{"formula": "CdSmCsSe3", "sg": "Cmcm", "measured": "a = 4.3, b = 15.779, c = 11.201 Å (153 K, diffraction, on the paper's own axes)", "xc": "AM05", "lattice constant a [Å]": 4.306, "b lattice parameter [Å]": 16.179, "cell length c [Å]": 11.180}
{"formula": "rock-salt AgCl", "sg": "Fm-3m", "measured": "a = 5.55 Å", "xc": "r2SCAN+D3", "lattice constant a [Å]": 5.503}
{"formula": "L12 In3Yb", "measured": "a = 4.616 Å (ordered Cu3Au type)", "xc": "LAK", "lattice constant a [Å]": 4.701}
{"formula": "inverse Heusler CoFe2Si", "sg": "F-43m", "measured": "a = 5.64 Å (polycrystal, 295 K, powder X-ray diffraction)", "xc": "rev-vdW-DF2", "lattice constant a [Å]": 5.573}
{"formula": "wurtzite-stannite MgCu2SiS4", "measured": "a = 7.563, b = 6.448, c = 6.179 Å (293 K, diffraction, on the paper's own axes)", "xc": "vdW-DF2", "lattice constant a [Å]": 7.718, "b lattice parameter [Å]": 6.660, "cell length c [Å]": 6.376}
{"formula": "NiLuSi3", "sg": "Cmmm", "xc": "OFR2", "lattice constant a [Å]": 3.876, "b lattice parameter [Å]": 20.691, "cell length c [Å]": 3.868}
{"formula": "zircon VLuO4", "measured": "a = 7.026, c = 6.231 Å (zircon)", "xc": "HSE06+D3", "lattice constant a [Å]": 6.980, "cell length c [Å]": 6.179}
{"formula": "spinel Cr2ZnSe4", "measured": "a = 10.494 Å (spinel)", "xc": "r2SCAN0", "lattice constant a [Å]": 10.526}
{"formula": "Cu2ZnSnS4", "sg": "I-4", "measured": "a = 5.427 Å (tetragonal)", "xc": "r2SCAN0", "lattice constant a [Å]": 5.424, "cell length c [Å]": 10.810}
{"formula": "Th2Se5", "sg": "Pbcn", "measured": "a = 7.922, b = 10.716, c = 7.938 Å (diffraction, on the paper's own axes)", "xc": "HSE06+D3", "lattice constant a [Å]": 7.868, "b lattice parameter [Å]": 10.521, "cell length c [Å]": 7.886}
{"formula": "AlAs", "measured": "a = 5.661 Å (zincblende, 298 K)", "xc": "RPBE", "lattice constant a [Å]": 5.772}
{"formula": "otavite (CdCO3)", "measured": "a = 4.92, c = 16.295 Å (powder XRD)", "xc": "MS2", "lattice constant a [Å]": 4.937, "cell length c [Å]": 16.357}
{"formula": "gamma-Ge3N4", "sg": "Fd-3m", "measured": "a = 8.213 Å (γ, spinel)", "xc": "r2SCAN", "lattice constant a [Å]": 8.215}
{"formula": "tetragonal zircon VBiO4", "sg": "I4_1/amd", "measured": "a = 7.303, c = 6.458 Å (dreyerite, zircon type)", "xc": "AM05", "lattice constant a [Å]": 7.330, "cell length c [Å]": 6.405}
{"formula": "orthorhombic perovskite ScSmO3", "measured": "a = 5.758, b = 7.975, c = 5.531 Å (diffraction, on the paper's own axes)", "xc": "HSE06", "lattice constant a [Å]": 5.760, "b lattice parameter [Å]": 7.967, "cell length c [Å]": 5.508}
{"formula": "perovskite TiYO3", "sg": "Pnma", "measured": "a = 5.689, b = 7.609, c = 5.335 Å (293 K, diffraction, on the paper's own axes)", "xc": "r2SCAN+D4", "lattice constant a [Å]": 5.697, "b lattice parameter [Å]": 7.579, "cell length c [Å]": 5.293}
{"formula": "Na2Te", "sg": "Fm-3m", "measured": "a = 7.329 Å (antifluorite)", "xc": "SCAN", "lattice constant a [Å]": 7.241}
{"formula": "alpha-ThC2", "sg": "C2/c", "measured": "a = 6.691, b = 4.231, c = 6.744 Å (monoclinic C2/c, powder, on the paper's own axes)", "xc": "B3LYP", "lattice constant a [Å]": 6.848, "b lattice parameter [Å]": 4.239, "cell length c [Å]": 6.852, "angle between the a and c axes [°]": 102.49}
{"formula": "BaLiB9O15", "sg": "R-3c", "measured": "a = 10.964, c = 17.033 Å (293 K, diffraction)", "xc": "HSEsol", "lattice constant a [Å]": 10.934, "cell length c [Å]": 17.033}
{"formula": "Ni2TmB2C", "sg": "I4/mmm", "measured": "a = 3.487, c = 10.586 Å (295 K, neutron diffraction)", "xc": "r2SCAN+rVV10", "lattice constant a [Å]": 3.455, "cell length c [Å]": 10.474}
{"formula": "InCuTe2", "sg": "I-42d", "measured": "a = 6.17 Å (chalcopyrite, 300 K)", "xc": "PBE", "lattice constant a [Å]": 6.294, "cell length c [Å]": 12.632}
{"formula": "Tl2TeI6", "sg": "P2_1/c", "measured": "a = 7.765, b = 8.174, c = 13.756 Å (X-ray powder diffraction, on the paper's own axes)", "xc": "HSE06", "lattice constant a [Å]": 7.863, "b lattice parameter [Å]": 8.605, "cell length c [Å]": 13.610, "angle between the a and c axes [°]": 124.52}
{"formula": "columbite Nb2CaO6", "measured": "a = 14.986, b = 5.748, c = 5.225 Å (powder, X-ray diffraction, on the paper's own axes)", "xc": "vdW-DF2", "lattice constant a [Å]": 15.218, "b lattice parameter [Å]": 6.002, "cell length c [Å]": 5.317}
{"formula": "Hg3Cs2I8", "sg": "Cm", "xc": "r2SCAN+D4", "lattice constant a [Å]": 7.437, "b lattice parameter [Å]": 22.110, "cell length c [Å]": 7.789, "angle between the a and c axes [°]": 109.92}